Simulation summary

rev-vdW-DF2 predicts that ordered Ta0.5Nb0.5P in Imm2, orthorhombic ((001) biaxial strain, ε_∥ = +3%, ε_⊥ = 0) (remark: without LO-TO splitting) has a top zone-centre optical mode of 374 cm^-1.
PBEsol gives a nanosheet of molybdenum diselenide (remark: without LO-TO splitting) a top zone-centre optical mode of 298 cm^-1.
PET-OMat-S (machine-learned potential) predicts that the iron phosphide Fe4P in P-43m, cubic (remark: without LO-TO splitting) has a top zone-centre optical mode of 417 cm^-1.
MACE-MPA-0 (machine-learned potential) gives the cesium copper yttrium bromide Cs2CuYBr6 in Fm-3m, cubic (remark: without LO-TO splitting) a top zone-centre optical mode of 170 cm^-1.
PET-MAD-S 1.6 (machine-learned potential) gives SnZnSeTe in P3m1 (remark: without LO-TO splitting) a top zone-centre optical mode of 198 cm^-1.
SevenNet-0 (machine-learned potential) predicts that lithium hexafluoroaurate in R-3, rhombohedral ((0001) biaxial strain, ε_∥ = +1.6%, ε_⊥ = 0) (remark: without LO-TO splitting) has a top zone-centre optical mode of 571 cm^-1.
PET-MAD-S 1.6 (machine-learned potential) gives TiSiC2 in P63mc, hexagonal (remark: without LO-TO splitting) a top zone-centre optical mode of 841 cm^-1.
PBEsol gives orthorhombic tridymite (SiO2) in C2221 (-0.75% biaxial strain in the (001) plane) (remark: without LO-TO splitting) a top zone-centre optical mode of 1240 cm^-1. When unstrained SiO2 (P42/mnm) is measured, the highest zone-centre phonon is 966.2 cm⁻¹ (Raman).
vdW-DF-cx predicts that the indium aluminum phosphide In2AlP3 in P-3m1, trigonal (remark: without LO-TO splitting) has a top zone-centre optical mode of 260 cm^-1.
PBEsol gives ScTaO4 in I-4m2 (remark: without LO-TO splitting) a top zone-centre optical mode of 676 cm^-1.
PBE+D3 gives monoclinic indium monoselenide in C2/m, monoclinic ((010) biaxial strain, ε = +0.75%) (remark: doubtful: it relaxed to a cell whose proportions differ from the given one's by over 8%; without LO-TO splitting) a top zone-centre optical mode of 213 cm^-1. Experiment gives unstrained InSe (gamma (layered), R3m) a highest zone-centre phonon of 227 cm⁻¹ (Raman).
PBEsol predicts that zinc germanium nitride in R3m, rhombohedral (P = 7.5 GPa) (remark: without LO-TO splitting) has a top zone-centre optical mode of 803 cm^-1. When ZnGeN2 (Pna21) at ambient pressure is measured, the highest zone-centre phonon is 785.9 cm⁻¹ (single crystal, polarized micro-Raman).
PET-OMat-S (machine-learned potential) predicts that B1 silicon carbide ((001) biaxial strain, ε = +2%) (remark: without LO-TO splitting) has a top zone-centre optical mode of 509 cm^-1. When unstrained SiC (3-layer polytype, F-43m) is measured, the highest zone-centre phonon is 795 cm⁻¹ (Raman).
SevenNet-0 (machine-learned potential) gives ZnMgSi2O6 in R3, rhombohedral (remark: without LO-TO splitting) a top zone-centre optical mode of 771 cm^-1.
PET-OMat-S (machine-learned potential) predicts that Ag3Cu3Sn2 intermetallic in Pm, monoclinic (remark: without LO-TO splitting) has a top zone-centre optical mode of 172 cm^-1.
PBEsol gives SnGe2SiO8 in Cmmm, orthorhombic (ε_[100] = -1%, uniaxial) (remark: without LO-TO splitting) a top zone-centre optical mode of 839 cm^-1.
PBE gives KRbBrI in P4/mmm, tetragonal ((001) biaxial strain, ε = +2.4%) (remark: without LO-TO splitting) a top zone-centre optical mode of 97 cm^-1.
PBE predicts that ordered AlP0.5As0.5 in P3m1, trigonal (at the lattice parameters of Ga2PAs) (remark: without LO-TO splitting) has a top zone-centre optical mode of 401 cm^-1.
PET-OMat-S+D3(BJ) (machine-learned potential) gives MgB2I8 in P-3m1 (remark: without LO-TO splitting) a top zone-centre optical mode of 532 cm^-1.
PET-OMat-S (machine-learned potential) predicts that the silver copper tin germanide Ag3Cu3SnGe in Pmm2, orthorhombic (remark: without LO-TO splitting) has a top zone-centre optical mode of 184 cm^-1.
PBE gives a nanosheet of molybdenum disulfide (remark: without LO-TO splitting) a top zone-centre optical mode of 459 cm^-1.
PBE+D3(BJ) predicts that the hafnium tin sulfide HfSnS4 in P-3m1, trigonal (P = 0.5 GPa) (remark: without LO-TO splitting) has a top zone-centre optical mode of 358 cm^-1.
PET-OMat-S (machine-learned potential) predicts that the ruthenium nickel silicide RuNi2Si6 in I4/mmm, tetragonal (remark: without LO-TO splitting) has a top zone-centre optical mode of 365 cm^-1.
PET-OMat-S (machine-learned potential) gives NbZrSiGe in Pmm2, orthorhombic (remark: without LO-TO splitting) a top zone-centre optical mode of 339 cm^-1.
PET-MAD-S 1.6+D3(BJ) (machine-learned potential) gives MgCaF2I2 in R-3m, rhombohedral (remark: without LO-TO splitting) a top zone-centre optical mode of 431 cm^-1.
rev-vdW-DF2 gives tetradymite-type Sb2SeTe2 ((0001) biaxial strain, ε = +2.25%) (remark: without LO-TO splitting) a top zone-centre optical mode of 165 cm^-1. In experiments on unstrained Sb2SeTe2 (rhombohedral tetradymite-type, R-3m), the highest zone-centre phonon is 168 cm⁻¹ (300 K, polarised micro-Raman).
EAM (force field) predicts that AgCu5Al2 intermetallic in R-3m, rhombohedral (remark: without LO-TO splitting) has a top zone-centre optical mode of 261 cm^-1.
MACE-MPA-0 (machine-learned potential) gives the lead iron bismuth oxide Pb2FeBiO6 in Fm-3m, cubic (remark: not the ground state; without LO-TO splitting) a top zone-centre optical mode of 644 cm^-1.
PBEsol predicts that the lead hafnium titanium oxide Pb3HfTi2O9 in Pmm2, orthorhombic (remark: without LO-TO splitting) has a top zone-centre optical mode of 722 cm^-1.
PBE gives the hafnium niobium nitride HfNbN2 in P4/mmm, tetragonal (remark: without LO-TO splitting) a top zone-centre optical mode of 496 cm^-1.
PET-OMAD-S (machine-learned potential) gives ordered Ge0.1Si0.9 in R3m, rhombohedral (remark: without LO-TO splitting) a top zone-centre optical mode of 500 cm^-1.
r2SCAN predicts that B20 cobalt monogermanide in P213, cubic (P = 4 GPa) (remark: without LO-TO splitting) has a top zone-centre optical mode of 308 cm^-1.